{"compound": "zinc-blende ZnTe", "system": "+0.5% [111] uniaxial strain", "method": "DFT (PBEsol)", "remark": "without LO-TO splitting", "highest Γ-point phonon frequency [1/cm]": 181, "experiment": "unstrained ZnTe (zinc blende, F-43m): highest zone-centre phonon 177 cm⁻¹ (single crystal, 300 K, off-resonance Raman)"}
{"compound": "orthorhombic SnTe (tin(II) telluride)", "space_group": "Cmcm", "method": "rVV10", "remark": "doubtful: it relaxed to a cell whose proportions differ from the given one's by over 8%", "average volume per atom [Å3/atom]": 39, "experiment": "SnTe (Fm-3m): volume 31.45 Å³/atom (diffraction)"}
{"compound": "triclinic MoNbW8", "space_group": "P-1", "system": "-3% (001) biaxial strain", "method": "PET-OMAD-S (machine-learned potential)", "E_strained − E_unstrained [meV/atom]": 40.68, "mean in-plane normal stress in the tension-positive convention [GPa]": -14.34}
{"compound": "pyrochlore lutetium titanate", "system": "at 4.5 GPa", "method": "DFT (r2SCAN)", "average volume per atom [Å3/atom]": 11}
{"compound": "rhombohedral ZnMgSSe", "space_group": "R3m", "system": "+3% biaxial (10-10) strain at constant perpendicular cell length", "method": "HSEsol", "theoretical minimum direct energy gap [eV]": 2.298}
{"compound": "orthorhombic Rb2PN5", "space_group": "Fmmm", "method": "DFT (PBEsol)", "mean electronic dielectric constant ε∞": 2.848, "n_avg (long-wavelength limit, mean over directions)": 1.688}
{"compound": "Ta2W4Nb", "space_group": "R-3m", "method": "PET-MAD-S 1.6 (machine-learned potential)", "bulk modulus B0 [GPa]": 187}
{"compound": "monoclinic V2WS2Se4", "space_group": "Cm", "method": "DFT (PBEsol)", "net spin moment [Bohr magnetons per atom]": 0.1}
{"compound": "rhombohedral Al2GaSc2N5", "space_group": "R3m", "system": "using the Sc2InAl2N5 cell parameters", "method": "r2SCAN0", "theoretical band gap [eV]": 2.9}
{"compound": "monoclinic BiIn2SbSe4Te2", "space_group": "Cm", "method": "DFT (LDA)", "remark": "doubtful: it includes the strain energy of another functional's geometry", "formation energy from the elements [eV per atom]": -0.3}
{"compound": "Ga3AlSb4", "space_group": "Amm2", "system": "-1.2% uniaxial strain along [001]", "method": "SOGGA", "remark": "without LO-TO splitting", "highest Γ-point phonon frequency [1/cm]": 325}
{"compound": "orthorhombic LuLaS3", "space_group": "Cmcm", "method": "DFT (PBEsol)", "average volume per atom [Å3/atom]": 23}
{"compound": "CdSn3TeSSe2", "space_group": "Amm2", "system": "on the lattice of CdZn3TeSSe2", "method": "DFT (PBEsol)", "density of states within about 0.2 eV of the Fermi energy [states/eV per atom]": 0.315}
{"compound": "tetragonal Al2CuLiTe4", "space_group": "I-4", "method": "optB88-vdW", "lowest zone-centre optic mode frequency (negative when imaginary) [1/cm]": 48.69}
{"compound": "rhombohedral RhRbSe2", "space_group": "R3m", "method": "PET-OMAD-S (machine-learned potential)", "C44 [GPa]": 26.33, "Poisson's ratio (Voigt–Reuss–Hill average)": 0.290, "longitudinal wave speed cL in a polycrystal [km/s]": 3.949, "transverse acoustic velocity vT in polycrystalline form [km/s]": 2.149, "ΘD (elastic) [K]": 249.5}
{"compound": "Sr2GeSiN4", "space_group": "I-4", "method": "LDA+SOC", "theoretical band gap [eV]": 3.4}
{"compound": "hexagonal CuNiBa2As2", "space_group": "P-6m2", "system": "using the Ba2NiAuAs2 cell parameters", "method": "DFT (r2SCAN)", "remark": "doubtful: two programs disagree under PBEsol", "intraband plasma frequency ωp (E ∥ c) [eV]": 0.247, "c-axis resistivity–mean free path product [10⁻¹⁶ Ω m²]": 757.5}
{"compound": "cubic Ni2Mo", "space_group": "Fd-3m", "method": "PET-OMat-S (machine-learned potential)", "lowest zone-centre optic mode frequency (negative when imaginary) [1/cm]": 99.34}
{"compound": "orthorhombic GaFe3", "space_group": "Immm", "system": "-1% [010] uniaxial strain", "method": "PET-OMat-S (machine-learned potential)", "remark": "doubtful: it relaxed to a cell whose proportions differ from the given one's by over 8%", "average volume per atom [Å3/atom]": 12, "experiment": "unstrained GaFe3 (Pm-3m): volume 12.67 Å³/atom (diffraction)"}
{"compound": "cubic ZnBe3Se4", "space_group": "P-43m", "method": "DFT (r2SCAN)", "theoretical band gap [eV]": 3.2}
{"compound": "PdAuZn", "space_group": "I4mm", "method": "DFT (r2SCAN)", "remark": "doubtful", "a-axis length [Å]": 2.945, "c lattice constant [Å]": 10.51}
{"compound": "rhombohedral CdSc2O4", "space_group": "R3m", "method": "TM", "formation energy from the elements [eV per atom]": -2.8}
{"compound": "stannite Cu2CdGeSe4", "space_group": "I-42m", "method": "DFT (r2SCAN)", "bulk modulus B0 [GPa]": 64}
{"compound": "tetragonal HgCd2MgTe4", "space_group": "P-42m", "system": "at 2 GPa", "method": "HISS", "lowest zone-centre optic mode frequency (negative when imaginary) [1/cm]": 26.42}